Task: estimate the DFT (PBEsol) result for Sn2Cu3Ag3 in Pm, monoclinic (+1.5% (001) biaxial strain).
Answer: cell volume per atom 16.3 Å³ per atom

Q: What does SCAN give for IrLi in P-6m2, hexagonal?
A: The cell volume per atom is 12.9 Å³ per atom.
In experiments on it, the volume is 13.36 Å³/atom (diffraction).

Q: What does DFT (PBE) give for V3Hf2Ge in P63/mmc, hexagonal?
A: The lattice parameter a is 5.175 Å and the cell length c is 8.550 Å.

Q: What does AM05 give for GaInSTe in Pm, monoclinic (+1.6% (001) biaxial strain) (remark: doubtful: the k-points may have missed a band edge, or a crossing of bands)?
A: The CBM effective mass is 0.36 m_e.

Q: What does PET-MAD-S 1.6 (machine-learned potential) give for IrTe2 in C2/m (+2% biaxial strain in the (001) plane)?
A: The ΔE vs. the undeformed cell is 9.949 meV per atom and the ⟨σ∥⟩ (tension positive) is 3.220 GPa.

Q: What does r2SCAN meta-GGA give for ZrNb5CN5 in P3m1?
A: The ΔHf is -1.29 eV/atom.

Q: What does PET-OMAD-S (machine-learned potential) give for Zr3TeSe3S2 in R3, rhombohedral?
A: The C44 is 10.70 GPa, the ν (Hill average) is 0.191, the longitudinal wave velocity of the polycrystalline aggregate is 3.209 km/s, the shear sound speed (polycrystalline) is 1.983 km/s and the elastic Debye temperature θD is 222.6 K.

Q: What does PBEsol+U give for Sn4ZnCdO10 in Amm2, orthorhombic (fixed MgZnSn4O10 cell)?
A: The CBM effective mass is 0.21 m_e.

Task: estimate the r2SCAN meta-GGA result for barium nickel tungstate in Fm-3m, cubic.
Answer: lattice parameter a 8.078 Å, mass density 7.728 g/cm³ and nearest-neighbor distance averaged over all atoms 2.137 Å
Experimentally, it has a = 8.066 Å (diffraction).

Q: What does AM05 give for LaLuO3 in P-3m1?
A: The directional harmonic mean hole mass ⟨1/mh*⟩⁻¹ is 5.657 m_e.

Task: estimate the revPBE result for a two-dimensional structure of VHf3Se8 (in-plane εxx = εyy = -1.6%) (remark: doubtful).
Answer: work function Φ 5.03 eV

Q: What does DFT (PBEsol) give for SnSiO4 in C2?
A: The cell volume per atom is 18.1 Å³ per atom.